Simulation summary

r2SCAN predicts that Ir5CrSc6 in Immm (P = 1.5 GPa) has a density of states within about 0.4 eV of the Fermi energy of 0.311 states/eV per atom, a spin polarization ratio near the Fermi energy of 16.89 % and a maximum spin magnetic moment on a single atom of 3.583 μ_B. LDA predicts that Cu8PtFe2 in C2/m has a density of states within about 0.4 eV of the Fermi energy of 0.552 states/eV per atom, a spin polarization ratio near the Fermi energy of -39.63 % and a maximum spin magnetic moment on a single atom of 2.636 μ_B. MGGAC gives Ni3CoPd2Ir2Si4 in Fmm2 a density of states within about 0.4 eV of the Fermi energy of 0.484 states/eV per atom. HSEsol predicts that HfNbZr2Ti4As4 in Amm2 has a density of states within about 0.4 eV of the Fermi energy of 0.436 states/eV per atom. PBEsol predicts that Pb6S5 in C2/m has a density of states within about 0.4 eV of the Fermi energy of 0.206 states/eV per atom. r2SCAN predicts that InB6N4As3 in Imm2 (-1.6% equibiaxial strain in (010)) has a density of states within about 0.4 eV of the Fermi energy of 0.056 states/eV per atom, a total energy per atom referenced to zero strain of 8.272 meV/atom and a mean in-plane stress σ∥ (positive = tensile) of -7.928 GPa. MS-PBEl predicts that CuPt12Re3 in P4/mmm has a density of states within about 0.4 eV of the Fermi energy of 1.142 states/eV per atom. PBEsol predicts that L10 PtCo (120-degree spiral spin configuration) has a density of states within about 0.4 eV of the Fermi energy of 1.831 states/eV per atom and a maximum spin magnetic moment on a single atom of 1.471 μ_B. Experimentally, PtCo (P4/mmm) has an ordered moment of 1.7 μB (for Co, on a powder). WC gives gamma-trititanium pentaoxide in C2/c a density of states within about 0.4 eV of the Fermi energy of 0.720 states/eV per atom. r2SCAN+rVV10 predicts that AlNi12P3 in P4/mmm (+1.6% equibiaxial strain in (100)) has a density of states within about 0.4 eV of the Fermi energy of 0.752 states/eV per atom. PBEsol predicts that Ir6W2SiGe3 in I4mm has a density of states within about 0.4 eV of the Fermi energy of 0.509 states/eV per atom. r2SCAN predicts that Co6Fe3Al2In in Immm (-2.25% uniaxial strain along [100]) has a density of states within about 0.4 eV of the Fermi energy of 0.470 states/eV per atom, a spin polarization ratio near the Fermi energy of -21.53 %, a maximum spin magnetic moment on a single atom of 2.987 μ_B, a total energy per atom referenced to zero strain of 5.001 meV/atom and an applied uniaxial stress (σ > 0 for tension) of -6.042 GPa. r2SCAN gives Cu2GeTe3 (copper germanium telluride) in Cm a density of states within about 0.4 eV of the Fermi energy of 0.397 states/eV per atom. PBEsol predicts that AlCo4Mn3 in Fmmm has a density of states within about 0.4 eV of the Fermi energy of 0.685 states/eV per atom, a spin polarization ratio near the Fermi energy of 76.79 % and a maximum spin magnetic moment on a single atom of 2.797 μ_B. PBEsol gives Y3Ni4Pb4 in Immm (on the lattice of Y3Ni4Ge4) a density of states within about 0.4 eV of the Fermi energy of 0.526 states/eV per atom. TM gives Co2PtSc in P4/mmm (↑↓↑↓ spin order) a density of states within about 0.4 eV of the Fermi energy of 0.750 states/eV per atom, a maximum spin magnetic moment on a single atom of 1.371 μ_B and an energy referenced to the solution from a parallel initial spin alignment of -9.916 meV per Co atom.